tetragonal AuAlS<sub>2</sub> [I-42d, #122] by DFT-LDA => volume per atom 19.9 Å³/atom
trigonal SrCd<sub>2</sub>As<sub>2</sub> [P-3m1, #164] by SevenNet-0 (machine-learned potential) => volume per atom 26.7 Å³/atom
UPd2Ge2 [I4/mmm] by MACE-MPA-0 (machine-learned potential) => Voigt–Reuss–Hill shear modulus 40.03 GPa, modulus of elasticity (Hill average) 108.1 GPa, Poisson's ratio from the Hill-averaged bulk and shear moduli 0.351, longitudinal wave velocity of the polycrystalline aggregate 4.024 km/s, polycrystalline shear wave velocity 1.929 km/s, Debye temperature Θ<sub>D</sub> from the average sound velocity 244.6 K
orthorhombic Cu<sub>3</sub>Ge, +2.4% strain applied along the [010] axis by MACE-MPA-0 (machine-learned potential) => volume per atom 12.9 Å³/atom
tetragonal ordered Sn<sub>0.5</sub>Ge<sub>0.5</sub>O<sub>2</sub> [I4<sub>1</sub>/amd, #141] by DD-r²SCANH => calculated smallest valence-to-conduction band gap at the same k-point 4.005 eV
tetragonal TiNb<sub>2</sub>WCo<sub>2</sub> [I4mm, #107], (001)-plane biaxial strain: +3%, cell clamped out of plane by DFT (PBEsol) => N(E) within ~0.4 eV of E<sub>F</sub> 1.157 states/eV per atom, strain energy E<sub>s</sub> 38.87 meV per atom, average in-plane stress (tensile positive) 13.38 GPa
monoclinic Ag<sub>2</sub>CdGeS<sub>3</sub>Te [Cm, #8] by MACE-MPA-0 (machine-learned potential) => volume per atom 25.9 Å³/atom
orthorhombic Ta<sub>5</sub>WCo<sub>6</sub> [Immm, #71] by SevenNet-l3i5 (machine-learned potential) (remark: without LO-TO splitting) => highest optical phonon frequency at Γ 263 1/cm
cubic CoRu<sub>2</sub>Sb [Fm-3m, #225], +1% (111) biaxial strain by SevenNet-l3i5 (machine-learned potential) => volume per atom 15.0 Å³/atom
InGaPSb [R3m], -3% uniaxial strain along [11-20] by HSE06 hybrid DFT => calculated energy band gap 0.00 eV
trigonal Hf<sub>3</sub>PtSe<sub>7</sub>Te [P3m1, #156] by TM (remark: doubtful: it includes the strain energy of another functional's geometry) => formation enthalpy -1.11 eV atom⁻¹
monoclinic Al<sub>4</sub>B<sub>2</sub>N<sub>4</sub>AsP [Cm, #8] by r2SCAN meta-GGA => volume per atom 11.4 Å³/atom
monoclinic HfZrMo<sub>4</sub>O<sub>16</sub> [C2, #5], -1% (001) biaxial strain by r2SCAN meta-GGA => calculated smallest valence-to-conduction band gap at the same k-point 3.349 eV
gamma-ZrH, +0.8% (001) biaxial strain by PET-MAD-S 1.6 (machine-learned potential) => lowest optical phonon frequency at Γ (imaginary shown as negative) 148.8 1/cm
cubic K<sub>2</sub>TaAlO<sub>6</sub> [Fm-3m, #225], -4.5% strain applied along the [001] axis by DFT-LDA => N(E) within ~0.2 eV of E<sub>F</sub> 0.603 states/eV per atom
rhombohedral InGaS<sub>3</sub> [R3m, #160] by HSE06+D3 => calculated energy band gap 1.24 eV; vs lab value: InGaS3 (P61): band gap = 2.73 eV (imaging spectroscopic ellipsometry)
A-type Y<sub>2</sub>O<sub>3</sub> [P-3m1, #164] by r2SCAN meta-GGA => Voigt–Reuss–Hill shear modulus 51.74 GPa, modulus of elasticity (Hill average) 139.3 GPa, elastic tensor component C<sub>11</sub> 261.6 GPa, elastic tensor component C<sub>12</sub> 148.6 GPa, elastic tensor component C<sub>13</sub> 100.6 GPa; vs lab value: Y2O3 (Ia-3): shear modulus = 65 GPa, Young's modulus = 172 GPa (ceramic, 298 K)
monoclinic Hf<sub>2</sub>TiPd<sub>4</sub>P<sub>4</sub> [Pm, #6], -1.5% strain applied along the [001] axis by GAM => volume per atom 15.5 Å³/atom
tetragonal Sr<sub>2</sub>RhH<sub>5</sub> [I4mm, #107] by DFT-LDA => formation enthalpy -0.82 eV atom⁻¹
rhombohedral MgHg<sub>2</sub>ZnS<sub>4</sub> [R3m, #160] by SCAN+rVV10 => calculated smallest valence-to-conduction band gap at the same k-point 0.865 eV
α-La<sub>2</sub>WO<sub>6</sub>, (001)-plane biaxial strain: -2.25%, cell clamped out of plane by HSE06 hybrid DFT => electron effective mass 1.46 m0
MnRhPdGa [F-43m] by DFT (PBEsol) => net magnetic moment μ 1.08 μ_B/atom
Cd2SnGeP2As2 [C2] by DFT (PBEsol) => volume per atom 24.9 Å³/atom
tetragonal Ag<sub>3</sub>CuY<sub>4</sub>Te<sub>8</sub> [P-4, #81], at the lattice parameters of Ag<sub>3</sub>CuIn<sub>4</sub>Te<sub>8</sub> by B1WC => calculated energy band gap 2.20 eV
tetragonal Zn<sub>2</sub>InSb<sub>2</sub> [I4/mmm, #139] by LDA (VWN) => N(E) within ~0.2 eV of E<sub>F</sub> 0.328 states/eV per atom
hexagonal Ni<sub>6</sub>CuGe [P-6m2, #187], +3% [1-100] uniaxial strain, lateral dimensions fixed by DFT (PBEsol) => net magnetic moment μ 0.19 μ_B/atom
monoclinic Pb<sub>2</sub>Ge<sub>3</sub>O<sub>8</sub> [C2/m, #12] by SevenNet-l3i5 (machine-learned potential) (remark: without LO-TO splitting) => highest optical phonon frequency at Γ 650 1/cm
tetragonal FeIr<sub>8</sub> [I4/mmm, #139], +1% (001) biaxial strain by r2SCAN meta-GGA => net magnetic moment μ 0.22 μ_B/atom
GeSe [P63/mmc] by r²SCAN+rVV10 => N(E) within ~0.2 eV of E<sub>F</sub> 0.153 states/eV per atom, mean Fermi speed 6.173 10⁵ m/s, total-energy difference E − E_Pmma 103.5 meV per atom
tetragonal ordered Fe<sub>2</sub>Ga<sub>0.5</sub>Al<sub>2.5</sub> [P4/mmm, #123], treated as non-magnetic by optB86b-vdW (remark: doubtful: it includes the strain energy of another functional's geometry) => relative energy vs. the run started from ferromagnetic order 17.09 meV per Fe atom
InVO4 [Cmcm] by DD-RSH-CAM => calculated energy band gap 6.47 eV
orthorhombic MgAsP [C222, #21], under +1.5% shear between [001] and [010] by DSH => calculated smallest valence-to-conduction band gap at the same k-point 1.807 eV, median of the energy distribution of optical transitions 4.879 eV